AlGa2Mo3Sb3 in Fmm2, orthorhombic; r²SCAN-L; density of states N(E) averaged over approximately E_F ± 0.2 eV: 0.126 states/eV per atom
alpha-AuTi; r²SCAN; compression modulus: 156 GPa
N2O2S3 in C2/c, monoclinic, at 8 GPa; r²SCAN+D3(BJ); maximum first-shell bond length around sulfur: 1.622 Å; volume strain ε_V: -23.28 %
Zr3Ti6CN2 in C2/m; PBEsol; speed of sound (longitudinal, polycrystalline): 6.782 km s⁻¹; S-wave velocity of the polycrystalline material: 3.893 km s⁻¹; Debye characteristic temperature from elastic data: 522.7 K
Cu4SO3 in I-42m; HSE06; ΔH_f: -0.25 eV atom⁻¹
Ga4PAs2Sb in P-4m2; HSE06; calculated smallest valence-to-conduction band gap at the same k-point: 1.096 eV; m_h* (harmonic average over directions): 0.143 m₀
GeSc2SiTi2 in Imma, orthorhombic; PBEsol; density of states N(E) averaged over approximately E_F ± 0.4 eV: 0.906 states/eV per atom; max. Γ phonon freq. (computed cell): 331.1 cm-1; alloy formation enthalpy from the P4/nmm parent compounds ScTiSi and ScTiGe: 0.187 meV atom⁻¹
Ag5Al in P4/mmm, tetragonal; PBEsol (remark: without LO-TO splitting); maximum zone-center phonon frequency (no LO-TO splitting): 251 cm-1
AgAuLaLi in R3m, rhombohedral; HSE03; volume per atom: 22.8 Å3/atom
Al2GeMn2Si in Imma, orthorhombic; r²SCAN; magnetic moment: 0.76 μ_B/atom
Li2O in P42/mnm, tetragonal, -0.75% uniaxial strain along [100]; HSE06; calculated smallest valence-to-conduction band gap at the same k-point: 5.196 eV
GeNi2SiSr in Fmm2, orthorhombic; MACE-MPA-0 (machine-learned potential); volume per atom: 17.5 Å3/atom
AlMo6Ru in Pm-3, cubic; PET-MAD-S 1.6 (machine-learned potential) (remark: without LO-TO splitting); maximum zone-center phonon frequency (no LO-TO splitting): 326 cm-1
CdMg2Se2Te in Cmc21, orthorhombic, -1% uniaxial strain along [100]; WC; strain energy per atom: 0.347 meV atom⁻¹; uniaxial stress (+ tensile, − compressive): -0.384 GPa
Ca2O4Sn in Pbam, orthorhombic, at 12 GPa; vdW-DF3-opt1; volume per atom: 12.0 Å3/atom [expt.: Ca2O4Sn (Pbam) at ambient pressure: volume = 13.02 Å³/atom (diffraction)]
Hf2S5TeW in P3m1, trigonal; r²SCAN+D3(BJ); ΔH_f: -1.18 eV atom⁻¹